Simulation summary

According to DFT-PBEsol, Zn4Zr3TiN8 [P3m1] has a ρ of 6.17 g/cm³ and a ΔE vs. competing phases of 22 meV/atom.

At the DFT-r2SCAN level, CdSbP (001) [P41212] shows an IP of 4.48 eV.

At the DFT-r2SCAN level, NaCl-type DySb (100) shows a surface formation energy of 0.62 J m⁻².

At the SCAN level, rutile VO2 [P42/mnm] shows a volume per atom of 9.8 Å^3/atom. In the lab, VO2 (P42/mnm) shows a volume of 9.77 Å³/atom (diffraction).

According to DFT-r2SCAN, TiFeCo4Ge2 [I41/amd] has an incompressibility of 202 GPa.

According to Meep, on r2SCAN, pyrite CuS2 has a WGP extinction ratio at 193 nm of 37.1 dB and a wire-grid polarizer transmittance at 193 nm of 22 %.

According to Boltzmann equation in PET-OMat, on a structure that the potential relaxed and DFT didn't, SrW6Br6Cl8 [R-3] (temperature: 300) has a proportion of lattice thermal conductivity due to interband phonon tunnelling at room temperature (Boltzmann transport, machine-learned interatomic potential) of 26.83 %, a MLIP-BTE ratio of four-phonon to total scattering for heat-conducting modes at room temperature of 18.5 %, a phonon mean free path at 50% cumulative lattice thermal conductivity at room temperature (BTE, machine-learning potential) of 15.6 nm, an a-axis lattice thermal conductivity at room temperature (BTE, machine-learned potential) of 0.42 W m⁻¹ K⁻¹, a κ_lat along the b axis at room temperature from the phonon Boltzmann equation with a machine-learned potential of 0.42 W m⁻¹ K⁻¹ and a c-axis κ_lat at room temperature from Boltzmann transport with a machine-learned force field of 0.43 W m⁻¹ K⁻¹.

At the DFT-HSE06 level, V2S5 [Fdd2] shows a calculated band-gap energy of 1.93 eV.

According to DFT-r2SCAN, CuSbTe2 [P63mc] has a shear modulus of 22 GPa and a Young's modulus of 59 GPa.

According to DFT-r2SCAN, CaIn4Sn4 (310) [I4/mmm] has a surface formation energy of 0.31 J m⁻².

At the HSE06+D3 level, CuNb2HS4 [Pmma] shows an E_form of -0.97 eV atom⁻¹.

At the perturbation theory (r2SCAN) level, Mg2HgZnSb4 [Pc] (temperature: 600, bands: hse06, carriers: electrons, doping: 19) shows an electronic dielectric constant supplied to AMSET of 18.5.

According to r2SCAN+rVV10, pyrite-type SnO2 has an E_form of -1.87 eV atom⁻¹. Experiment gives SnO2 (rutile, P42/mnm) a formation enthalpy of -138.8 kcal/mol.

At the DFT-r2SCAN level, L11 PtCu [R-3m] shows an incompressibility of 219 GPa.

According to r2SCAN+rVV10, Ba2Y9P8 [R-3m] (remark: the magnetic order is undecided) has a maximum local magnetic moment of 0.20 μ_B, a magnetisation μ0M of 0.01 T, a Fermi-level spin polarization magnitude of 24 % and an energy of the lowest non-ferromagnetic order relative to the ferromagnetic state of 0.0 meV per magnetic atom.

According to r2SCAN+rVV10, Li3PbBi3ZnCl16 [P-4] has a shear modulus of 10.7 GPa and a Young's modulus of 29.4 GPa.